First-principles data

Mg3CdSe4 in Cm, No. 8 by TPSS -> formation energy -1.2 eV/atom
cubic perovskite barium lead oxide by PBEsol (remark: doubtful: it includes the strain energy of another functional's geometry) -> formation energy -1.8 eV/atom
Hg4Se2TeS in P3m1, No. 156, superlattice with 2/2 periodicity by LDA (remark: doubtful: it includes the strain energy of another functional's geometry) -> formation energy -0.2 eV/atom
Al4P2AsSb in Cm, No. 8 by PBEsol -> formation energy -0.4 eV/atom
ZrHfCN in C2/m, No. 12, superlattice with 1/1 periodicity by PBE -> formation energy -1.4 eV/atom
Mo4WTa in Cmme, No. 67, superlattice with 2/2 periodicity by PET-MAD-S 1.6 (machine-learned potential) -> formation energy 0.0 eV/atom
In2PBr in Pmn2_1, No. 31 by PBE+D3 (remark: doubtful: it includes the strain energy of another functional's geometry) -> formation energy -0.3 eV/atom
Cu4O2SeS in P2_1, No. 4, superlattice with 2/2 periodicity by RPBE (remark: doubtful: it includes the strain energy of another functional's geometry) -> formation energy -0.2 eV/atom
GaAlPSb in Pm, No. 6, superlattice with 2/2 periodicity by PW91 (remark: doubtful: it includes the strain energy of another functional's geometry) -> formation energy -0.3 eV/atom
Hf2Zr2CN3 in C2/m, 2 + 2 superlattice by r²SCAN -> formation energy -1.8 eV/atom
Si3Sn in P3m1 by MACE-MPA-0 (machine-learned potential) -> formation energy 0.1 eV/atom
Ag2Cu4SnAu in P3m1, 1 + 1 superlattice by PET-OMAD-S (machine-learned potential) -> formation energy 0.2 eV/atom
PtPdGe2 in P2_1/c, No. 14, superlattice with 2/2 periodicity by MS2 (remark: doubtful: it includes the strain energy of another functional's geometry) -> formation energy -0.5 eV/atom
YMnCo in Imma by PBEsol -> formation energy -0.1 eV/atom
Al2GaIn3Sb3As3 in Pmm2, No. 25, superlattice with 1/1 periodicity by PBEsol -> formation energy -0.2 eV/atom
NiCo2Fe in P4/mmm, No. 123 by PBEsol -> formation energy 0.0 eV/atom
Al2AsPS4Se4 in P-4, 2 + 2 superlattice by LDA (remark: doubtful: it includes the strain energy of another functional's geometry) -> formation energy -0.4 eV/atom
Ga2InScO6 in P-6m2, No. 187, superlattice with 2/2 periodicity by WC -> formation energy -2.3 eV/atom
Ga4P2AsSb in I-4 by r²SCAN (remark: doubtful: it includes the strain energy of another functional's geometry) -> formation energy -0.4 eV/atom
MnP-type PtGe in Pnma by PBE -> formation energy -0.5 eV/atom; vs experiment: formation enthalpy -90.79 kJ/mol (direct synthesis calorimetry)
FeCoNi in Pmm2, 1 + 1 superlattice by PET-OMat-S (machine-learned potential) -> formation energy 0.0 eV/atom
Sn2KCsP2 in P3m1, No. 156, superlattice with 1/1 periodicity by LAK -> formation energy -0.4 eV/atom
NiCoSi4 in R-3m, No. 166 by MS2 (remark: doubtful: it includes the strain energy of another functional's geometry) -> formation energy -0.3 eV/atom
Co3SiGe in P-6m2, No. 187, superlattice with 1/1 periodicity by PBE (remark: doubtful: it includes the strain energy of another functional's geometry) -> formation energy -0.1 eV/atom